* half-Heusler RhUSb: r²SCAN calculated VBM–CBM gap 0.00 eV
* Gd3NbO7 [C2221]: HSE06 calculated VBM–CBM gap 4.34 eV
* C13H7F4N [P21]: HSE06 calculated VBM–CBM gap 3.04 eV
* Ag2CsPSe4 [I222]: HSE06 calculated VBM–CBM gap 1.63 eV
* α-cristobalite GeO2 [P41212]: GW (G0W0@r²SCAN) calculated VBM–CBM gap 6.79 eV [expt.: GeO2 (rutile, P42/mnm): band gap = 4.68 eV (10 K, optical absorption)]
* NbMn3O8 [Cc]: HSE06 calculated VBM–CBM gap 2.33 eV
* PtSeS [P21/m]: r²SCAN+rVV10 calculated VBM–CBM gap 0.35 eV
* C16H14CdN4O2Se2 [P21/c]: HSE06 calculated VBM–CBM gap 3.43 eV
* Ag7S5 [C2/m]: r²SCAN calculated VBM–CBM gap 0.00 eV
* Np3PbK4O12 [Im-3m]: HSE06 calculated VBM–CBM gap 2.93 eV
* PdNiTe3 [Pm]: HSE06 calculated VBM–CBM gap 0.00 eV
* RhScY [P21/m]: r²SCAN calculated VBM–CBM gap 0.00 eV
* Sr2RhIr3 [R-3m]: HSE06 calculated VBM–CBM gap 0.00 eV
* CeU4CN4 [R-3m]: HSE06 calculated VBM–CBM gap 0.00 eV
* PdTlPS4 [I4/mcm]: HSE06 calculated VBM–CBM gap 1.94 eV
* Sr2TlKCl6 [R3]: r²SCAN+rVV10 calculated VBM–CBM gap 4.83 eV
* CuAgBa4O6 [Cmcm]: HSE06 calculated VBM–CBM gap 2.28 eV
* C25H34O3 [P1]: HSE06 calculated VBM–CBM gap 4.11 eV
* ZnSiAs2 [R3m]: r²SCAN calculated VBM–CBM gap 0.00 eV [expt.: ZnSiAs2 (chalcopyrite, I-42d): band gap = 1.7 eV (300 K, direct)]
* SrAg2K2Cl6 [C2/m]: HSE06 calculated VBM–CBM gap 4.41 eV
* C7H9AuN4S2 [P-1]: HSE06 calculated VBM–CBM gap 3.52 eV
* PmRb3Sb2Te6 [C2/m]: HSE06 (remark: 4f levels left out) calculated VBM–CBM gap 1.94 eV
* P2Te3O11 [P21/c]: HSE06 calculated VBM–CBM gap 4.87 eV
* BiPt3O8 [P63mc]: HSE06 calculated VBM–CBM gap 0.00 eV
* ScCaCsF6 [Imma]: HSE06 calculated VBM–CBM gap 8.37 eV
* Ni5GeTe2 [I4/mmm]: HSE06 calculated VBM–CBM gap 0.00 eV
* Ga4PtRh [P4/mmm]: r²SCAN calculated VBM–CBM gap 0.00 eV
* Pt12NiO16 [P-1]: HSE06 calculated VBM–CBM gap 0.00 eV
* (N2H6)(AsF3)F2 [Ama2]: HSE06 calculated VBM–CBM gap 6.66 eV
* Cs2TlCu2F7 [I4/mmm]: HSE06 calculated VBM–CBM gap 2.94 eV
* rocksalt PrN [Fm-3m]: r²SCAN (remark: 4f levels left out) calculated VBM–CBM gap 0.10 eV [expt.: smallest direct gap = 1.03 eV (optical absorption edge)]
* SrZrO3 [Pnma]: HSE06 calculated VBM–CBM gap 5.31 eV